Calculated properties

We ran r2SCAN on Sn₄InAu (space group I4̄m2, tetragonal) and found that its volume is 26 Å³ per atom.
When C₁₂H₁₆Cl₂AuN₄O₂ (space group P1̄, triclinic) is calculated with rVV10, the volume is 10 Å³ per atom.
As measured, FeBiO3 (R3c) has a volume of 12.47 Å³/atom (295 K, diffraction). We ran CHGNet 0.3.0 (machine-learned potential) on rhombohedral FeBiO₃ and found that its volume is 13 Å³ per atom.
We ran HSE06 on NiY₅Te₄ (space group I4/m, tetragonal) and found that its volume is 28 Å³ per atom.
We ran HSE06 on CuCoIrW (space group F4̄3m, cubic) (at 4 GPa) and found that its volume is 13 Å³ per atom.
When WV₄C₄N (space group R3̄m, rhombohedral) is calculated with LDA, the volume is 9 Å³ per atom.
We ran r2SCAN on InMnY (space group C2/m, monoclinic) and found that its volume is 21 Å³ per atom.
In the lab, Rh3Ta (Pm-3m) shows a volume of 14.38 Å³/atom (diffraction). We ran r2SCAN on Rh₃Ta (space group P6₃/mmc, hexagonal) and found that its volume is 14 Å³ per atom.
We ran rVV10 on CH₄N₂O (space group Pnma, orthorhombic) and found that its volume is 8 Å³ per atom.
In experiments on NbAs2 (C2/m), the volume is 18.01 Å³/atom (295 K, diffraction). We ran HSE06 on NbAs₂ (space group C2/m, monoclinic) and found that its volume is 18 Å³ per atom.
When Cd₂Zn₂Y₂Mg (space group P1̄, triclinic) is calculated with PBEsol, the volume is 21 Å³ per atom.
We ran HSE06 on ScCuMg₂S₄ (space group Amm2, orthorhombic) and found that its volume is 22 Å³ per atom.
When Al2BN2Sb (space group P3m1) is calculated with MACE-MPA-0 (machine-learned potential), the volume is 13 Å³ per atom.
We ran r2SCAN on HfCuF₆ (space group R3̄, rhombohedral) (remark: doubtful) and found that its volume is 16 Å³ per atom.
Experimentally, unstrained AgGaS2 (I-42d) has a volume of 21.15 Å³/atom (diffraction). When AgGaS2 (space group P3m1) (+3% uniaxial strain along [11-20]) is calculated with PBEsol, the volume is 19 Å³ per atom.
When cubic spinel Ge₃N₄ (-2.4% equibiaxial strain in (110)) is calculated with BLYP+D3(BJ), the volume is 10 Å³ per atom.
We ran PET-OMAD-S (machine-learned potential) on Al₂Sr₃Ge₂ (space group Immm, orthorhombic) and found that its volume is 27 Å³ per atom.
When Sn₂NaYS₄ (space group P2/m, monoclinic) is calculated with SevenNet-l3i5 (machine-learned potential), the volume is 24 Å³ per atom.
When SnLu₂Se (space group R3̄m, rhombohedral) is calculated with AM05, the volume is 24 Å³ per atom.
Experiment gives unstrained NaNCO (R3m) a volume of 13.93 Å³/atom (diffraction). When NaNCO (space group R3m) (-1.2% biaxial strain in the (0001) plane) is calculated with PBEsol, the volume is 14 Å³ per atom.
When AlCoSc₃ (space group P6₃/mmc, hexagonal) is calculated with MACE-MPA-0 (machine-learned potential), the volume is 20 Å³ per atom.
We ran PET-OMat-S (machine-learned potential) on In₂Ni₃ (space group P3̄m1, trigonal) and found that its volume is 16 Å³ per atom.
When Ag₄Cl₂IBr (space group Aem2, orthorhombic) is calculated with r2SCAN, the volume is 29 Å³ per atom.
We ran r2SCAN on Ir₇Mo (space group P6̄m2, hexagonal) and found that its volume is 14 Å³ per atom.
When GaW₃C₂ (space group P6₃/mmc, hexagonal) is calculated with PBEsol, the volume is 12 Å³ per atom.
When V₂SiGe (space group Pmc2₁, orthorhombic) is calculated with r2SCAN (remark: doubtful), the volume is 14 Å³ per atom.
When Sn5STe4 (space group R-3m) (-1% biaxial strain in the (10-10) plane) is calculated with PBEsol, the volume is 29 Å³ per atom.
We ran PBEsol on Pt₃SnTe₈ (space group P2/m, monoclinic) (-4.5% equibiaxial strain in (010)) (remark: doubtful: it relaxed to a cell whose proportions differ from the given one's by over 8%) and found that its volume is 24 Å³ per atom.
When Al₃Ga₂N₅ (space group Imm2, orthorhombic) is calculated with PBEsol, the volume is 11 Å³ per atom.
We ran MACE-MPA-0+D3(BJ) (machine-learned potential) on VMgF₆ (space group C2/m, monoclinic) (-2% equibiaxial strain in (100)) and found that its volume is 14 Å³ per atom.
We ran HSE12 on GaMn₂Nb (space group Fm3̄m, cubic) (non-spin-polarized) and found that its volume is 13 Å³ per atom.
When Pt3Tl2SeS (space group R3m) is calculated with PBEsol, the volume is 20 Å³ per atom.